Formula, Symmetry, System, Method, Remark, Highest optical phonon frequency at Γ [cm^-1], experimental value
Hf₂Zr₃NbN₆, "P3m1, trigonal", -, PET-OMAD-S (machine-learned potential), without LO-TO splitting, 637, -
ZnTe, "F4̄3m, cubic", "+2.4% biaxial strain parallel to (001), zero out-of-plane strain", SevenNet-0 (machine-learned potential), without LO-TO splitting, 143, unstrained ZnTe (F-43m): highest zone-centre phonon = 176.8 cm⁻¹ (inelastic neutron scattering at room temperature)
Y₄Pd₄InBi, "P4/m, tetragonal", -, PET-OMAD-S (machine-learned potential), without LO-TO splitting, 177, -
VP, "Fm3̄m, cubic", -, PET-MAD-S 1.6 (machine-learned potential), without LO-TO splitting, 308, -
IrCuAl2, P3m1, -, DFT-PBEsol, without LO-TO splitting, 381, -
NbP, "I4₁md, tetragonal", -, DFT-PBEsol, without LO-TO splitting, 390, "highest zone-centre phonon = 389.2 cm⁻¹ (non-centrosymmetric body-centred tetragonal (NbAs type), single crystal, 300 K, polarized micro-Raman)"
CuInAl, "F4̄3m, cubic", -, SevenNet-0 (machine-learned potential), without LO-TO splitting, 191, -
HgZnTe2, P3m1, -, PET-MAD-S 1.6 (machine-learned potential), without LO-TO splitting, 173, -
MgZn₃S₂Se₂, "P3m1, trigonal", uniaxially strained by -1.5% along [0001], DFT-PBE, without LO-TO splitting, 370, -
NbSSe, -, 2D sheet, PET-OMat-S (machine-learned potential), without LO-TO splitting, 351, -
GaAlPSb, "Pmm2, orthorhombic", ε_biax = -2% in the (010) plane, DFT-r2SCAN, without LO-TO splitting, 405, -
ordered PtGe₀.₅Si₀.₅, "Pmc2₁, orthorhombic", -, PET-OMat-S (machine-learned potential), without LO-TO splitting, 370, -
WZ AlAs, -, cell parameters taken from GaAs, DFT-PBEsol, without LO-TO splitting, 361, "unstrained AlAs (zinc blende, F-43m): highest zone-centre phonon = 363 cm⁻¹ (Raman)"
Rb₄WS₄, "P4̄3m, cubic", -, PET-OMat-S (machine-learned potential), without LO-TO splitting, 360, -
SrTiO₃, "P4mm, tetragonal", -, DFT-PBEsol, without LO-TO splitting, 544, "SrTiO3 (cubic perovskite, Pm-3m): highest zone-centre phonon = 546 cm⁻¹ (earlier experimental reports)"
AgAuBi₂, "Immm, orthorhombic", -, MACE-MPA-0 (machine-learned potential), without LO-TO splitting, 128, -
Ti₂AgIn, "P4mm, tetragonal", "+2% uniaxial deformation along [100], cell otherwise fixed", DFT (LDA), without LO-TO splitting, 265, -
YSc₄N₅, "I4/mmm, tetragonal", -, DFT-PBEsol, without LO-TO splitting, 633, -
rhombohedral Sb, R-3m, -2% biaxial strain in the (0001) plane, DFT (LDA), without LO-TO splitting, 146, "unstrained Sb (R-3m): highest zone-centre phonon = 150.8 cm⁻¹ (single crystal, 290 K, femtosecond pump-probe reflectivity)"
AuScGa₂, "Fm3̄m, cubic", -, MACE-MPA-0 (machine-learned potential), without LO-TO splitting, 173, -
NaAlSi, P4/nmm, "+1.5% uniaxial strain along [001], other dimensions held", DFT-PBEsol, without LO-TO splitting, 397, -
Ni2SiAl, P4/mmm, -, DFT-PBE, without LO-TO splitting, 350, -
rock salt CaSe, -, "+2.4% uniaxial deformation along [111], cell otherwise fixed", DFT-PBEsol, without LO-TO splitting, 174, "unstrained CaSe (Fm-3m): highest zone-centre phonon = 168 cm⁻¹ (single crystal, infrared reflection)"
ordered KI₀.₅Br₀.₅, "P4/mmm, tetragonal", -, r2SCAN+D4, without LO-TO splitting, 142, -
AgZn₂InS₄, "I4̄2m, tetragonal", -, SevenNet-0 (machine-learned potential), without LO-TO splitting, 293, -
Al2PSb, R3m, -, PET-MAD-S 1.6 (machine-learned potential), without LO-TO splitting, 409, -
4H-SiC, -, uniaxially strained by +1% along [112̄0], MACE-MPA-0 (machine-learned potential), without LO-TO splitting, 875, "unstrained SiC (3C (zinc blende), F-43m): highest zone-centre phonon = 797.5 cm⁻¹ (292 K, FTIR reflectance)"
HfTaSe4, -, "sheet, +3% biaxial strain in its plane", DFT-PBE, without LO-TO splitting, 227, -
Ba2BiTaO6, Pmm2, +3% biaxial strain in the (100) plane, DFT-PBE, without LO-TO splitting, 742, -
SnS, "Pnma, orthorhombic", uniaxially strained by -1% along [001], DFT-PBEsol, without LO-TO splitting, 275, -
anti-K2NiF4-type Ca₄As₂O, -, uniaxially strained by +2% along [001], DFT-PBEsol, without LO-TO splitting, 436, -
BiSbSeTe₂, "P2₁/m, monoclinic", -, PBE+D3(BJ), without LO-TO splitting, 170, -